L12 Zn3Mn by DFT (LDA) (remark: not the ground state; doubtful) -> V/N 12.0 Å3/atom [experimental value: volume 14.38 Å³/atom (diffraction)]